r2SCAN predicts that ReMn22B6 in Cm has a volume of 11.2 Å³ per atom.

r2SCAN+U predicts that Fe5O8 in P21/c has a volume of 10.1 Å³ per atom.

r2SCAN+U gives NiPd2O3 in Pnma a volume of 11.7 Å³ per atom.

r2SCAN+U gives Hg2Mn3O8 in C2/m a volume of 11.7 Å³ per atom.

r2SCAN+U gives Sc2SnO5 in Pnma, no. 62 (spin-paired calculation) a volume of 13.1 Å³ per atom.

r2SCAN+rVV10 predicts that AuIr4Te10 in C2/m, no. 12 (spin-paired calculation) has a volume of 24.8 Å³ per atom.

r2SCAN+rVV10 predicts that TeSe2 in P-3m1 (no spin) has a volume of 27.4 Å³ per atom.

r2SCAN gives ordered AuGa1.5Al0.5 in P4/nmm, no. 129 a volume of 18.6 Å³ per atom.

r2SCAN+rVV10 predicts that AlGe5Bi2 in Cm has a volume of 25.5 Å³ per atom.

r2SCAN gives GaSi3 in R-3m, no. 166 a volume of 21.0 Å³ per atom.

r2SCAN gives Ni6Si2B in P-62m, no. 189 a volume of 10.0 Å³ per atom. Measurements on Ni6Si2B (P-62m) find a volume of 10.38 Å³/atom (diffraction).

r2SCAN+U+rVV10 gives HoCoFeCl7 in C2, no. 5 a volume of 22.4 Å³ per atom.

r2SCAN predicts that In2Sn3Si2 in Pm has a volume of 28.7 Å³ per atom.

r2SCAN predicts that Cu2Mo2O5 in P-1, no. 2 has a volume of 11.5 Å³ per atom.

r2SCAN gives Ni3InN in Pm-3m a volume of 11.3 Å³ per atom.

r2SCAN gives ordered Sr0.5Ca0.5HfO3 in Cmcm, no. 63 a volume of 13.2 Å³ per atom.

r2SCAN predicts that Nb2Ni3P4 in P-3m1, no. 164 has a volume of 13.9 Å³ per atom.

r2SCAN predicts that CaTi2Te5 in P4/mmm, no. 123 has a volume of 29.1 Å³ per atom.

r2SCAN+rVV10 predicts that Co2FeSe3 in P21/m, no. 11 has a volume of 20.1 Å³ per atom.

r2SCAN+rVV10 predicts that ZrVSbO7 in P21/m, no. 11 has a volume of 14.3 Å³ per atom.

r2SCAN gives LiAg4Fe3F14 in R-3m, no. 166 a volume of 13.2 Å³ per atom.

r2SCAN gives SrZn2MoN4 in Pmn21 a volume of 13.9 Å³ per atom.

r2SCAN gives SrGa2Sn3 in P42/mmc, no. 131 a volume of 30.2 Å³ per atom.

r2SCAN gives Mg5ZnTi4V2N12 in C2/m a volume of 9.7 Å³ per atom.

r2SCAN+rVV10 gives YBi2SbTe6 in Pm, no. 6 a volume of 34.6 Å³ per atom.

r2SCAN+rVV10 gives Ga2GeTe4 in Fd-3m, no. 227 a volume of 29.2 Å³ per atom.

r2SCAN gives Li2Mn5Al3 in R-3m, no. 166 a volume of 14.3 Å³ per atom.

r2SCAN+rVV10 predicts that Cu2NOF5 in Cc, no. 9 has a volume of 12.4 Å³ per atom.

r2SCAN predicts that Sr4Ca4Ti3Ge5O24 in I41/a, no. 88 has a volume of 13.1 Å³ per atom.

r2SCAN predicts that Si4C2ON2 in Pnma, no. 62 has a volume of 11.2 Å³ per atom.

r2SCAN+rVV10 gives MnPo2 in Pa-3, no. 205 a volume of 30.0 Å³ per atom.

r2SCAN+U gives Cs3Fe3(BO3)4 in P-43m, no. 215 a volume of 20.2 Å³ per atom.